DFT results

DFT-r2SCAN gives monoclinic LiNi3AlO5 in Cm a largest atom-resolved magnetic moment of 1.59 μ_B, a net magnetization of 0.00 T and a ferromagnetic stabilization energy relative to the lowest competing magnetic order of -93 meV per magnetic atom.

DFT-r2SCAN predicts that tetragonal ScRe2O6 in P4_2/mnm has a D_calc of 8.33 g/cm^3, a cohesion energy of 6.22 eV per atom and a N(EF) of 0.234 per eV per atom.

DFT-PBE gives cubic LuAuSn in F-43m an atomic volume of 24.6 Å³/atom. As measured, it has a volume of 23.58 Å³/atom (diffraction).

DFT-r2SCAN gives orthorhombic Gd3Al11 in Immm a formation enthalpy of -0.36 eV per atom.